In experiments on TaCaNO2 (alloy, Pnma), the band gap is 2.44 eV.
Q: What does sX-LDA give for TaCaNO₂ [I4/mcm]?
A: The calculated minimum direct band gap is 2.070 eV and the direction-averaged hole mass mh (harmonic mean) is 0.370 mₑ.

Task: estimate the DFT-HSE06 result for PtNaO₆I [P312].
Answer: calculated minimum direct band gap 3.729 eV